Calculated properties

At the DFT (LDA) level, orthorhombic AuAg5Hf6 (Cmm2) shows a density of states within about 0.4 eV of the Fermi level of 0.511 states/eV per atom.
According to HISS, triclinic AgCuSrGeS3Se (P1) (remark: doubtful: this method may have relaxed the cell to another structure than the given one) has a computed band gap of 2.38 eV.
According to HSEsol, SrNiZnAl2 (I4mm) (on the lattice of SrPtZnAl2) (remark: without LO-TO splitting) has a top optical phonon of 275 cm-1.
At the PET-OMat-S (machine-learned potential) level, MgAs2 (I4122) shows a volume of 24.9 Å³/atom.
According to DFT-HSE06, tetragonal PtO (platinum(II) oxide) (P42/mmc) has a computed smallest direct gap of 0.967 eV.
At the DFT-r2SCAN level, TiFe2Ga (Fm-3m) shows a density of states within about 0.4 eV of the Fermi level of 0.738 states/eV per atom, a spin polarisation near the Fermi level of -79.56 % and a largest spin moment on one atom of 0.793 μB.
At the DFT (LDA) level, Mg2Zn3Se3Te2 (Cm) shows a mean electron mass of 0.11 m_e.
According to DFT-HSE06, rhombohedral SnBaK2I6 (R3) has a computed smallest direct gap of 3.668 eV.
At the rVV10 level, rhombohedral Sr2TeBr2 (R-3m) (+2.25% [0001] uniaxial strain) shows a computed band gap of 2.65 eV.
According to DFT-r2SCAN, tetragonal NiRh2HgC (P4/mmm) has a volume of 13.0 Å³/atom.
At the PET-OMat-S (machine-learned potential) level, tetragonal SnMgZr4 (I422) shows a volume of 22.7 Å³/atom.
At the r2SCAN+SOC level, tetragonal Ga4AuRu2 (I4/mmm) shows a volume of 15.7 Å³/atom.
According to DFT-PBEsol, tetragonal MoGaO4F (P4/nmm) (at 8 gigapascals) (remark: without LO-TO splitting) has a top optical phonon of 1017 cm-1.
According to DFT-r2SCAN, monoclinic SrAs3 (strontium triarsenide) (C2/m) has an energy of formation of -0.74 eV/atom.
According to r2SCAN+SOC, rhombohedral AuAg3Se2 (R32) (+2% [11-20] uniaxial strain) has an energy relative to the unstrained cell of 0.647 meV/atom and a uniaxial stress, positive in tension of 0.481 GPa.
According to DFT-PBEsol, Au2InGaTe4 (I-42m) has an elastic constant C44 of 23.89 GPa, a Poisson's ratio (Hill average) of 0.359, a longitudinal speed of sound in a polycrystal of 3.188 km/s, a transverse speed of sound in a polycrystal of 1.496 km/s and an elastic Debye temperature of 159.4 K.
At the HISS level, zircon-type lutetium orthovanadate (I41/amd) shows a volume of 12.7 Å³/atom. Measurements on it find a volume of 12.80 Å³/atom (298 K, diffraction).
At the DFT-r2SCAN level, hexagonal Sc2N (P63mc) (+3.6% biaxial (11-20) strain at constant perpendicular cell length) shows a computed band gap of 0.00 eV.
At the HSEsol level, monoclinic ordered Sc0.5In0.5WN3 (Pm) ((100)-plane biaxial strain: -3%) shows a computed smallest direct gap of 2.502 eV, an energy relative to the unstrained cell of 18.55 meV/atom and a mean in-plane stress, positive in tension of -7.126 GPa.
At the CAM-B3LYP level, MgZnS2 (R3m) (remark: doubtful: differences from other cells or methods may come from unequal k-meshes, smearings or other settings) shows a computed smallest direct gap of 6.543 eV.
According to DFT-r2SCAN, Sc3PtO (Pm-3m) has a density of 7.165 g/cm³, a mean distance to the nearest neighbour of 2.335 Å, a lattice constant a of 4.312 Å and a mean distance from the Pt site to its 12 nearest neighbours of 3.049 Å.
At the PET-OMat-S (machine-learned potential) level, orthorhombic Zn3BeS2Se2 (Cmm2) ((001)-plane biaxial strain: -1%) shows a volume of 20.1 Å³/atom.
According to DFT (LDA), cubic Mg3Sr5Ge4 (P-43m) (remark: doubtful: it includes the strain energy of another functional's geometry) has an energy of mixing from Mg2Ge and Sr2Ge in the Fm-3m structure of 11.40 meV/atom.
According to mBEEF, cubic Sn2Sc6C (Fm-3m) (at the lattice parameters of Sc6Sn2O) has a density of states within about 0.2 eV of the Fermi level of 1.037 states/eV per atom.
According to r2SCAN+D3(BJ)-ATM, monoclinic ordered Mg0.5Cd0.25Zn0.25Se0.5S0.5 (Cm) (remark: doubtful: it includes the strain energy of another functional's geometry) has an energy of formation of -1.21 eV/atom.
At the HSE06+D3 level, cinnabar-type mercuric oxide (under uniaxial strain of +2.4% in the [0001] direction, other dimensions fixed) shows a lowest optical phonon at the zone centre (negative if imaginary) of 31.69 cm⁻¹.
At the LAK level, orthorhombic Sc2S2Te (Immm) shows a hole mass (harmonic mean over directions) of 0.306 m_e.
At the DFT-PBEsol level, monoclinic AuCsClF2 (C2/m) shows a mean electronic relative permittivity of 2.642 and a long-wavelength refractive index (mean over directions) of 1.625.
According to optB88-vdW, tetragonal Zn4SnSe5 (I-4m2) (remark: doubtful) has a mean electron mass of 0.39 m_e.
At the DFT-r2SCAN level, cubic InAuYLi (F-43m) (at the lattice parameters of LiYAuAl) shows a computed band gap of 0.31 eV.
According to MACE-MPA-0+D3(BJ) (machine-learned potential), monoclinic InTe (indium monotelluride) (C2/m) (remark: without LO-TO splitting) has a top optical phonon of 192 cm-1.
At the DFT-r2SCAN level, monoclinic Ag3Cs2H5 (C2/m) shows a hole mass (harmonic mean over directions) of 1.256 m_e.